formula & space group & case & functional & volume per atom [A^3/atom] & experiment \\
\hline
zinc-blende BP & F-43m & -1.6% uniaxial strain along [001] & DFT-HSE06 & 11 & unstrained BP (F-43m): volume 11.77 Å³/atom (diffraction) \\
LuZrPd$_{2}$Sb$_{2}$ & P$\bar{3}$m1 & - & DFT-PBEsol & 20 & - \\
CaSnO$_{3}$ & R$\bar{3}$ & -2% axial strain in the [11$\bar{2}$0] direction & CAM-B3LYP & 13 & unstrained CaSnO3 (R-3): volume 13.29 Å³/atom (diffraction) \\
BaSrLaTaO$_{6}$ & Cm & - & DFT-r2SCAN & 16 & - \\
Al$_{2}$BSb$_{3}$ & I$\bar{4}$m2 & - & DFT-r2SCAN & 26 & - \\
La6Sn3O2 & I4/mmm & - & DFT-PBEsol & 28 & - \\
Cs$_{2}$HgSnS$_{4}$ & C2 & - & DFT-PBEsol & 31 & - \\
CdN$_{6}$ & C2 & -2.4% axial strain in the [100] direction & DFT (LDA) & 12 & - \\
delafossite CuScO$_{2}$ & R$\bar{3}$m & - & rigid-ion Morse (force field) & 13 & volume 12.75 Å³/atom (diffraction) \\
CuSnF$_{6}$ & P$\bar{1}$ & - & DFT-HSE06 & 14 & volume 13.44 Å³/atom (diffraction) \\
Cs$_{2}$PdH$_{6}$ & Fm$\bar{3}$m & external pressure of 3 GPa & r2SCAN+SOC & 17 & - \\
SbSO & I4/mmm & - & HISS & 17 & - \\
MoRu2Ni & P-6m2 & at 6 GPa & r2SCAN+rVV10 & 13 & - \\
HfPtSSe$_{3}$ & P3m1 & - & optB88-vdW & 23 & - \\
Rb$_{2}$ZrClI$_{3}$Br$_{2}$ & Cm & +1% axial strain in the [001] direction & DFT-r2SCAN & 39 & - \\
CaPdP$_{2}$O$_{6}$ & R3 & - & DFT-PBEsol & 15 & - \\
KMg$_{4}$Sb$_{3}$ & P4/mmm & - & r2SCAN+SOC & 31 & - \\
La$_{4}$Se$_{5}$S & Pm & - & DFT-HSE06 & 30 & - \\
Cd$_{3}$ZnTe$_{4}$ & P3m1 & - & PET-OMat-S (machine-learned potential) & 35 & - \\
t-Se & - & +4.5% equibiaxial strain in (0001) & r2SCAN+D3(BJ) & 29 & unstrained Se (P3121): volume 27.26 Å³/atom (diffraction) \\
coesite (SiO$_{2}$) & C2/c & +0.5% equibiaxial strain in (010) & PET-OMat-S+D3(BJ) (machine-learned potential) & 12 & unstrained SiO2 (C2/c): volume 11.38 Å³/atom (diffraction) \\
Hg$_{2}$ZnSTe$_{2}$ & Cm & - & DFT-r2SCAN & 30 & - \\
Zn$_{4}$Al$_{3}$GaP$_{4}$O$_{4}$ & P1 & - & MACE-MPA-0 (machine-learned potential) & 16 & - \\
InPO$_{4}$ & I4$_{1}$/amd & - & DFT-PBEsol & 11 & InPO4 (Cmcm): volume 11.75 Å³/atom (diffraction) \\
VMo$_{2}$ & I4/mmm & - & HISS & 14 & - \\
BaPbIn$_{2}$N$_{2}$ & Imma & - & SCAN+rVV10 & 22 & - \\
C$_{5}$N$_{4}$ & R3c & - & MACE-MPA-0+D3(BJ) (machine-learned potential) & 20 & - \\
Ti3N & P6322 & - & DFT-r2SCAN & 14 & - \\
WTaC2 & Pmm2 & - & r2SCAN-L & 11 & - \\
AgZn2GaO4 & I-42m & - & MS1 & 13 & - \\
La2YF3At6 & Cm & - & r2SCAN+rVV10 & 32 & - \\
MoP & Cmcm & - & OFR2 & 14 & MoP (P-6m2): volume 14.35 Å³/atom (diffraction) \\